First-principles data

Within HSE, Li3IrPd4Cd4In4 (Fm-3m) is found to have a calculated band gap of 0.00 eV.
Within r²SCAN, Sr2PbO4 (Pbam) is found to have a calculated band gap of 1.87 eV. In the lab, it shows an optical gap of 1.75 eV (roughly, at room temperature, by diffuse reflectance, on a powder).
Within HSE, cristobalite-type germanium dioxide (P4₁2₁2, tetragonal) is found to have a calculated band gap of 5.50 eV. Experimentally, GeO2 (rutile, P42/mnm) has a band gap of 4.6 eV.
Within HSE, Y₂Sr₂O₅ (Cmcm, orthorhombic) is found to have a calculated band gap of 4.80 eV.
AgCs₂I₃ (Pnma, orthorhombic) was studied in HSE, where its calculated band gap equals 3.82 eV.
RaHf3V8O24 (P-1) was studied in HSE, where its calculated band gap equals 2.57 eV.
AlCdMg₃AgY₃K₃Se₅S₇ (P1, triclinic) was studied in r2SCAN+rVV10, where its calculated band gap equals 2.23 eV.
AlPmO₃ (I4/mcm, tetragonal) was studied in HSE (remark: 4f levels left out), where its calculated band gap equals 4.81 eV.
GdGe₂₆Si₂₆Sb (R3m, rhombohedral) was studied in HSE, where its calculated band gap equals 0.78 eV.
ScP₅O₁₄ (Pnma, orthorhombic) was studied in HSE, where its calculated band gap equals 6.56 eV.
lithium metagermanate (C2/c, monoclinic) was studied in evGW0, where its calculated band gap equals 7.94 eV. In the lab, Li2GeO3 (phase not stated) shows an optical gap of 6.0 eV (approximate value, photoluminescence).
As6S5 (P1) was studied in DD-r2SCANH with spin-orbit coupling, where its calculated band gap equals 2.59 eV.
Within HSE, MgBaTe₂ (R-3m, rhombohedral) is found to have a calculated band gap of 2.09 eV.
Within HSE, Zn15Pb2Ge15As32 (P-4) (no spin) is found to have a calculated band gap of 0.00 eV.
Y4SiTe3 (P2/c) was studied in r²SCAN, where its calculated band gap equals 0.00 eV.
Li₂SiSe₂S (Cmc2₁, orthorhombic) was studied in r²SCAN, where its calculated band gap equals 2.77 eV.
AlGeTe (P6₃mc, hexagonal) was studied in HSE, where its calculated band gap equals 1.10 eV.
Within HSE, Al₈As₆S₃ (Cmc2₁, orthorhombic) is found to have a calculated band gap of 2.79 eV.
HfMgGd₃KO₈ (P-42₁m, tetragonal) was studied in HSE, where its calculated band gap equals 5.06 eV.
Mg15Hf16OsN32 (P-4m2) (start: r²SCAN) was studied in GW (G0W0@r2SCAN), where its calculated band gap equals 1.76 eV.
β-MnS (F-43m) was studied in HSE, where its calculated band gap equals 3.50 eV.
SnThO₄ (P2/c, monoclinic) was studied in HSE06+D3, where its calculated band gap equals 4.89 eV.
Ta₁₆Ca₈O₃₁ (Cm, monoclinic) was studied in HSE, where its calculated band gap equals 1.84 eV.
cadmium aluminate (Pnma, orthorhombic) was studied in G0W0 with spin-orbit coupling, where its calculated band gap equals 5.22 eV.